crystal & symmetry & case & theory & remark & result & lab value \\
\hline
SrHSBr & P63mc & - & PET-OMAD-S (machine-learned potential) & - & energy of formation -1.44 eV/atom & - \\
K2Hg2SO3Cl4 & P21/m & neutral O vacancy (2-fold site), 24-atom cell, from the pure elements & LDA & - & defect formation energy 2.73 eV & - \\
InFeGa & Cmcm & - & PBEsol & - & density of states within about 0.4 eV of the Fermi level 1.009 states/eV per atom; spin polarisation near the Fermi level -12.88 %; largest spin moment on one atom 0.169 μB & - \\
CsZn4PAs2 & P4/mmm & - & PBEsol & - & density of states within about 0.4 eV of the Fermi level 0.090 states/eV per atom & - \\
RuAgO$_4$ & C2/c & Co$_\text{Ru}$ center, 1 out of 4 & r2SCAN & - & lattice constant a 7.202 Å; lattice constant b 11.56 Å; lattice constant c 5.086 Å; mean distance from the doped site to its 4 nearest neighbours 1.674 Å; change in volume per atom -3.396 % & - \\
HPbOI & C2/m & - & r2SCAN+rVV10 & - & volume 21.4 Å³/atom & HPbOI (Pnma): volume = 21.56 Å³/atom (diffraction) \\
Y$_8$CuTe$_4$Se$_3$ & R$\bar{3}$m & - & r2SCAN & - & lattice constant a 8.394 Å; lattice constant c 21.06 Å & - \\
Zr2PtGa3 & P63/mmc & neutral Zr-on-Pt antisite, 36-atom cell & HISS & - & density of states within about 0.4 eV of the Fermi level 0.544 states/eV per atom & - \\
(010)-oriented KCaBrI$_2$ surface & P2$_1$/m & 9.2 Å thick film & PBEsol & - & surface energy 0.20 J/m2 & - \\
Tl2Hg3Se4 & C2/c & S substituting for Se (site 1 of 2), 1 in 16 & MACE-MPA-0+D3(BJ) (machine-learned potential) & - & substitution energy -0.02 eV & - \\
(100)-oriented Ga$_5$P$_2$As$_2$Sb surface & C2 & 4.5 Å thick film & HISS & doubtful: it includes the strain energy of another functional's geometry & surface energy 1.42 J/m2 & - \\
Zn$_2$HfSiO$_6$ & R3 & - & AK13 & - & mean electronic relative permittivity 3.940; long-wavelength refractive index (mean over directions) 1.985; birefringence (extraordinary less ordinary index) -0.031 & - \\
(001)-oriented Rh$_2$Sn surface & Pnma & 4.0 Å thick film & r2SCAN & - & surface energy 1.65 J/m2 & - \\
(10$\bar{1}$0)-oriented PdNi$_2$ surface & P$\bar{3}$m1 & 6.7 Å thick film & PBEsol & - & density of states within about 0.2 eV of the Fermi level 1.749 states/eV per atom; spin polarisation near the Fermi level -68.01 %; largest spin moment on one atom 0.839 μB & - \\
Sn$_3$O$_4$ & P2$_1$/c & Zr$_\text{Sn}$ center (6-fold site), Zr doping level: 16.7% & HSE03 & - & computed widest gap near the Fermi level 2.403 eV; computed gap between filled and empty levels 2.403 eV & Sn3O4 (P21/c): band gap = 2.61 eV (nanostructure, diffuse reflectance) \\
InAl$_3$N$_4$ & Amm2 & neutral V$_\text{Al}$ center (site 2 of 2), 32 atoms per supercell & LDA & - & net spin moment of the cell 3 μB; largest spin moment on one atom 0.773 μB & - \\
Ga3Al4P7 & R3 & neutral Al vacancy (site 1 of 2), 28-atom cell & PBEsol & doubtful: the moment doesn't fit the electron count, so bands are partly filled on this k-mesh & net spin moment of the cell 1.222 μB; largest spin moment on one atom 0.248 μB & - \\
(110)-oriented PdAsO$_4$ surface & I4$_1$md & 9.2 Å thick film & HSEsol & - & ionization energy 8.09 eV & - \\
Ba$_2$Ga$_7$Sn & P$\bar{4}$m2 & neutral V$_\text{Ba}$ center, relative to the pure elements, supercell of 30 atoms & vdW-DF-cx & doubtful: it includes the strain energy of another functional's geometry & defect formation energy 3.38 eV & - \\
TaVMoC$_2$ & R3m & - & MACE-MPA-0 (machine-learned potential) & - & lowest optical phonon at the zone centre (negative if imaginary) 103.6 cm⁻¹ & - \\
(10$\bar{1}$0)-oriented Rb$_2$NaIrBr$_6$ surface & P$\bar{3}$m1 & 12.7 Å thick film & r2SCAN & - & ionization energy 5.16 eV & - \\
Ba4SiGe & R-3m & - & PBEsol & - & volume 40.2 Å³/atom & - \\
TaGa2Al & - & (100) film, about 11 Å thick ({110} on the underlying tetragonal axes), with In for the outermost Al & HISS & - & computed band gap 0.00 eV & - \\
Zn3SSeTe & No. 44 & neutral S vacancy (VS), 30-atom supercell, elemental reference states & r2SCAN & doubtful: it includes the strain energy of another functional's geometry & defect formation energy 3.94 eV & - \\